formula, symmetry, case, experiment, functional, remark, theoretical band gap [eV]
rock-salt strontium monosulfide, -, -, band gap = 4.1 eV (298 K), GW (G0W0@PBE), -, 3.88
LaVO4, I41/amd, on the lattice of LuVO4, "unstrained LaVO4 (monoclinic monazite, P21/c): band gap = 3.5 eV (powder)", r2SCAN, -, 3.40
B2 TiOs, Pm-3m, on the lattice of TiMo, "unstrained TiOs (B2, Pm-3m): band gap = 0 eV (a metal, no gap)", PBEsol, -, 0.00
hexagonal RuCu intermetallic, P-6m2, -, -, PBEsol, -, 0.00
rock-salt indium mononitride, Fm-3m, -, InN (P63mc): band gap = 0.7 eV (photoluminescence), WC, doubtful: so small a gap may close between the k-points, 0.06
InBPSb, R3m, -1.5% biaxial strain in the (0001) plane, -, HSE06@PBE, -, 0.84
cubic potassium metatantalate, -, -0.75% biaxial strain parallel to (001), "unstrained KTaO3 (Pm-3m): band gap = 3.5 eV (powder, diffuse reflectance)", GW (G0W0@PBE), -, 3.30
rhombohedral ordered AlP0.5Sb0.5, R3m, constrained to the Al2PAs lattice, -, PBEsol, -, 0.00
zinc-blende gallium monoarsenide, -, -3% biaxial strain parallel to (001), "unstrained GaAs (cubic, F-43m): band gap = 1.4 eV (298 K)", GW (G0W0@PBE), -, 1.47
cubic zirconium platinum germanide ZrPtGe, F-43m, "+2% equibiaxial strain in (111), other strain components zero", -, PBE0@PBE, -, 1.86
orthorhombic zirconium disilicide, Fddd, -, "ZrSi2 (phase not stated): band gap = 0 eV (metallic, no gap)", PBE, -, 0.00
rock-salt lead monoselenide, Fm-3m, +1.2% [001] uniaxial strain, "unstrained PbSe (halite, Fm-3m): band gap = 0.26 eV (298 K)", HSE06, -, 0.76
NaLi2Sb, Fm-3m, -, -, r2SCAN+D3(BJ), -, 1.22
TiCu2Al, Fm-3m, at 4 GPa, -, LDA, -, 0.00
Ti2AlN, P63/mmc, +2.4% biaxial strain in the (0001) plane, "unstrained Ti2AlN (MAX phase, P63/mmc): band gap = 0 eV (a metal, no gap)", PBEsol, -, 0.00
NaTl-type lithium aluminide, -, -, "band gap = 0 eV (NaTl type, metallic, no gap)", RPBE+SOC, -, 0.00
rhombohedral cesium hexafluoroniobate(V), R-3, -, -, r2SCAN, -, 6.17
cubic sodium monosulfide, -, "+2% equibiaxial strain in (001), other strain components zero", -, HSE06@PBE, -, 3.33
trigonal AgSn3 intermetallic, P-3m1, constrained to the AgIn3 lattice, -, PBE, -, 0.00
ferroselite (iron diselenide), -, -, band gap = 0.9 eV, GW (G0W0@PBE), -, 0.64
cubic ordered In0.25Al0.75P, P-43m, -, -, HSE06@PBE, -, 2.40
rhombohedral hafnium tantalum vanadium carbide HfTaVC2, R3m, -, -, PBE, -, 0.00
B1 caesium fluoride, -, -, band gap = 9.9 eV (rocksalt), GW (G0W0@PBE), -, 8.30
half-Heusler lithium zinc arsenide, -, P = 8 GPa, LiZnAs (F-43m) at ambient pressure: band gap = 1.51 eV, HSE06@PBE, -, 1.51
orthorhombic indium aluminum arsenide InAl2As3, Imm2, constrained to the GaAl2As3 lattice, -, GLLB-SC, -, 2.22
tetragonal WMoAgAl5 intermetallic, P4/mmm, constrained to the WMoCuAl5 lattice, -, PBE, -, 0.00
cubic AgSn2 intermetallic, Fm-3m, constrained to the PtSn2 lattice, -, WC, -, 0.00
half-Heusler zirconium nickel stannide, -, -, "band gap = 0.66 eV (half-Heusler, single crystal, ARPES)", PBEsol0, -, 1.22
tetragonal ordered CdS0.5Se0.5, P-4m2, -, -, PBE0@PBE, -, 2.36
shandite-type Ni3Sn2S2, R-3m, -, "band gap = 0 eV (metallic, no gap)", r2SCAN, -, 0.00
cubic hafnium platinum silicide HfPtSi, F-43m, -, -, GW (G0W0@PBE), -, 1.69
Ag, Fm-3m, at 20 GPa, "Ag (Fm-3m) at ambient pressure: band gap = 0 eV (a metal, no gap)", PBEsol, -, 0.00